DFT results

2H-tungsten disulphide, sheared by +6.75% between the [0001] and [11̄00] axes; r2SCAN+D3(BJ); energy relative to the unstrained cell: 3.535 meV/atom; shear stress: 0.563 GPa
hexagonal ordered CaSe₀.₅Te₀.₅ (space group P6̄m2); DFT-r2SCAN; formation energy: -1.93 eV/atom
monoclinic manganese metavanadate; DFT-PBEsol; volume: 10.8 Å³/atom [expt.: volume 11.39 Å³/atom (diffraction)]
trigonal ScGa₄AlP₆ (space group P3m1); DFT-r2SCAN; formation energy: -0.64 eV/atom
hexagonal CaZrB₄ (space group P6/mmm); PET-OMat-S (machine-learned potential) (remark: without LO-TO splitting); highest zone-center phonon: 722 cm-1
tetragonal ZnTi (space group P4/nmm); DFT-r2SCAN; resistivity times mean free path, ρλ (in the basal plane): 8.929 10⁻¹⁶ Ω m²; resistivity times mean free path, ρλ (along c): 22.32 10⁻¹⁶ Ω m²
tetragonal Si₃GeSn₂ (space group I4̄m2), under biaxial strain of +1% in the (001) plane; DFT-r2SCAN; energy relative to the unstrained cell: 1.822 meV/atom; mean in-plane stress, positive in tension: 1.197 GPa
Rb2SnCl2I4 (space group C2/m); DFT-r2SCAN; volume: 39.5 Å³/atom
Cs2ZnCl2F3 (space group Cmmm); DFT-r2SCAN; mean distance from Cl to its nearest neighbour: 2.531 Å
MgSn (space group P-6m2); DFT-PBEsol; calculated band gap: 0.00 eV
tetragonal LaCo₂In₂B (space group P4/mmm); PBEsol+DMFT; largest lasting moment of a d shell in the paramagnet: 0.418 μB; largest instantaneous moment of a d shell: 1.460 μB; mass enhancement of the quasiparticles: 1.614
monoclinic Ba₂CaWO₆ (barium calcium tungstate) (space group C2/m), +2% uniaxial deformation along [001]; rMGGAC; calculated smallest direct gap: 3.527 eV [expt.: unstrained Ba2CaWO6 (I4/m): band gap 3.6 eV (powder, diffuse reflectance)]
tetragonal Ba₂Sc₂O₅ (space group P4/mmm), using the Ba₂In₂O₅ cell parameters; LC-ωPBE+SOC; calculated band gap: 8.05 eV
trigonal RbCdBiF₆ (space group P312); DFT-r2SCAN; formation energy: -2.60 eV/atom
Cd2As3P (space group C2); DFT-PBEsol; formation energy: -0.04 eV/atom
Li2YO6I (space group R-3); SevenNet-0+D3(BJ) (machine-learned potential); elastic constant C44: 59.81 GPa; Poisson's ratio (Hill average): 0.285; longitudinal speed of sound in a polycrystal: 6.076 km/s; transverse speed of sound in a polycrystal: 3.334 km/s; elastic Debye temperature: 487.4 K
monoclinic ordered Mg₀.₅Zn₀.₂₅Cd₀.₂₅Te (space group Pm); DFT-HSE06 (remark: doubtful: it includes the strain energy of another functional's geometry); energy of mixing from MgCdTe2 and MgZnTe2 in the Pmn21 structure: 3.221 meV/atom
tetragonal Na₃AuI₂ (space group I4/mmm); PET-MAD-S 1.6 (machine-learned potential); shear modulus (Hill average): 9.86 GPa; Young's modulus (Hill average): 25.10 GPa; elastic constant C11: 31.94 GPa; elastic constant C12: 15.90 GPa; elastic constant C13: 7.47 GPa; elastic constant C33: 40.42 GPa
monoclinic ordered Cs₀.₅Rb₀.₅InI₃ (space group Cm); DFT-PBEsol; lowest optical phonon at the zone centre (negative if imaginary): 15.13 cm⁻¹; mean electronic relative permittivity: 3.534; long-wavelength refractive index (mean over directions): 1.880
KAuS (space group Pnma); r2SCAN+SOC; formation energy: -0.87 eV/atom
trigonal ordered Sn₀.₅Ge₁.₅C (space group P3m1), under biaxial strain of +1.6% in the (0001) plane; OFR2; calculated band gap: 0.00 eV
tetragonal Pb₂Fe₂OS₂F₂ (space group I4/mmm), P = 4 GPa; MS0; calculated band gap: 0.00 eV
rhombohedral Sr₂SCl₂ (space group R3̄m); rev-vdW-DF2; lowest optical phonon at the zone centre (negative if imaginary): 69.18 cm⁻¹; mean lattice thermal conductivity at 300 K: 3.354 W/(m K); lattice thermal conductivity across the c axis at 300 K: 4.543 W/(m K); mean lattice thermal conductivity at 300 K with a single isotope of each element: 3.377 W/(m K)
monoclinic InAl₂NAs₂ (space group Cm); DFT-r2SCAN; shortest distance from N to its first shell of neighbours: 1.888 Å; longest distance from N to its first shell of neighbours: 2.235 Å
orthorhombic Ta₃WCo₂ (space group Fmm2), under biaxial strain of +1.5% in the (001) plane; DFT-HSE06; density of states within about 0.2 eV of the Fermi level: 0.563 states/eV per atom; energy relative to the unstrained cell: 6.393 meV/atom; mean in-plane stress, positive in tension: 4.776 GPa
tetragonal ZnBAlS₄ (space group I4̄); DFT-r2SCAN (remark: without LO-TO splitting); highest zone-center phonon: 649 cm-1
TiCoCuAl (space group Pmm2); PET-OMat-S (machine-learned potential); formation energy: -0.21 eV/atom
trigonal CaMg₂Bi₂ (space group P3̄m1), P = 0.5 GPa; DFT-HSE06; calculated smallest direct gap: 1.128 eV
NbMoCN (space group R3m); optB86b-vdW; calculated band gap: 0.00 eV
cubic CsKHgTe (space group F4̄3m); PET-OMat-S (machine-learned potential); volume: 42.6 Å³/atom
monoclinic ordered Cs₀.₄Li₀.₆I (space group C2/m), P = 4 GPa; DFT-r2SCAN; calculated smallest direct gap: 4.540 eV
rhombohedral Hf₃Si₃N₈ (space group R3̄m); DFT-PBEsol; hole mass (harmonic mean over directions): 0.661 m_e; shear modulus (Hill average): 95.79 GPa; Young's modulus (Hill average): 253.6 GPa; elastic constant C11: 365.8 GPa; elastic constant C12: 174.9 GPa